When a neutral Co vacancy in CrFeCoSi (F-43m) (32-atom cell) is calculated with PBE (remark: doubtful), the density of states within about 0.4 eV of the Fermi energy is 0.856 states/eV per atom, the spin polarization P close to the Fermi level is 6.26 %, the total spin moment per cell is 19.07 μ_B and the maximum site-projected spin moment is 2.320 μ_B.
We ran PBE on wurtzite zinc selenide (P6₃mc) and found that its calculated largest Eg near the Fermi energy is 1.189 eV and its calculated occupied-unoccupied gap is 1.189 eV. Measurements on ZnSe (P63mc) find a band gap of 2.83 eV (wurtzite).
We ran PBEsol on rocksalt scandium nitride(001) (6.8 Å thick layer) and found that its E_vac − E_VBM is 3.59 eV.
We ran LDA on a (001) slab of stishovite (silica) (P4₂/mnm) (6.7 Å thick layer) and found that its electron affinity (EA) is 4.70 eV. In the lab, SiO2 (phase not stated) shows an electron affinity of 0.9 eV.
We ran MACE-MPA-0 (machine-learned potential) on Ga substituting for Cd (site 2 of 4) in Mg2Cd4Se3Te3 (P3m1) (1 in 12) and found that its energy of substitution is 0.77 eV.
We ran SevenNet-l3i5 (machine-learned potential) on violarite (FeNi2S4) (Fd-3m) and found that its E_f is -0.39 eV/atom.
When NiRu₃Si₈ (Pm3̄m) is calculated with PBE, the volume is 14.7 Å3/atom.
We ran PBE on a (111) slab of Ni (nickel) (8.1 Å thick layer) and found that its density of states within about 0.2 eV of the Fermi energy is 1.806 states/eV per atom, its spin polarization P close to the Fermi level is -81.12 % and its maximum site-projected spin moment is 0.671 μ_B.
When SrCaF₄(101) (P4/mmm) (6.5 Å thick layer) is calculated with PBEsol, the electron affinity (EA) is 1.33 eV.
When a neutral Zr-site vacancy (V_Zr) in Zr₃TiN₄ (Pm3̄m) (32 atoms per supercell, pure elements as reference) is calculated with PET-OMAD-S (machine-learned potential), the defect formation energy is 3.93 eV.
When TiSiO₄ (titanium orthosilicate) (Pmn2₁) is calculated with SevenNet-l3i5 (machine-learned potential), the volume is 9.3 Å3/atom.
We ran PBEsol on the (100) surface of ZrVP (Pnma) (9.8 Å film) and found that its density of states within about 0.2 eV of the Fermi energy is 0.685 states/eV per atom.
When Ga2Cu (Fm-3m) is calculated with PBEsol, the volume is 15.9 Å3/atom. Measurements on Ga2Cu (P4/mmm) find a volume of 15.59 Å³/atom (diffraction).
When a Hg dopant on a Ga site (Hg_Ga) (site 5 of 5) in Ga₅AlAs₆ (P3m1) (on 1 of 15 sublattice sites) is calculated with PBE, the energy of substitution is 1.51 eV.
When a 2D sheet of SnSb₂Te₄ is calculated with RPBE, the E_vac − E_VBM is 4.67 eV.
When FeTeS (Pmn2₁) is calculated with PBEsol, the lattice parameter a is 3.614 Å, the b is 4.773 Å, the unit-cell edge length c is 5.776 Å, the ρ is 7.184 g/cc, the average nearest-neighbor distance is 2.332 Å and the shortest interatomic distance is 2.271 Å.
We ran LDA on a neutral P antisite on the As site (P_As) in Ga₄AlP₃As₂ (Cm) (30 atoms per supercell, pure elements as reference) (remark: doubtful: it includes the strain energy of another functional's geometry) and found that its defect formation energy is -0.06 eV.
We ran PBE+D3(BJ) on a 2D sheet of Bi₃Sb₃Se₈S and found that its calculated band gap is 0.64 eV.
When I on a lattice site (I_Se) in Se (selenium) (Pbam) (6.25% I doping) is calculated with PBEsol, the lattice parameter a is 4.109 Å, the b is 8.241 Å, the unit-cell edge length c is 2.787 Å, the avg. dopant–NN distance (6 neighbors) is 3.058 Å and the ΔV/V (per-atom volumes) is 5.741 %.
We ran PBEsol on a neutral Te vacancy (next to 2 Sn and 1 Zr) in a sheet of ZrSnTe4 (36-atom cell, from the pure elements) (remark: doubtful: it includes the strain energy of another functional's geometry) and found that its defect formation energy is 0.47 eV.
We ran LDA on NaSnP(112̄0) (P6₃mc) (7.7 Å thick layer) and found that its average nearest-neighbor distance is 2.617 Å, its extent of the slab's atomic coordinates along the surface normal is 6.212 Å and its shortest interatomic distance is 2.501 Å.
When an Al dopant on a Hf site (Al_Hf) (site 2 of 2) in SnHf₂SiO₈ (Pmmm) (on 1 of 6 sublattice sites) is calculated with PBE (remark: doubtful: the moment doesn't fit the electron count, so bands are partly filled on this k-mesh), the total spin moment per cell is 0.861 μ_B and the maximum site-projected spin moment is 0.064 μ_B.
When a neutral C-site vacancy (V_C) (next to 4 Ge) in GeSiC₂ (P3m1) (supercell of 32 atoms) is calculated with BLYP (remark: doubtful), the total spin moment per cell is 0.423 μ_B and the maximum site-projected spin moment is 0.138 μ_B.
We ran HSE06@PBE on the (11-20) surface of wurtzite SiGe (P63mc) (5.9 Å film, hydrogen-capped) and found that its calculated lowest direct bandgap is 3.264 eV.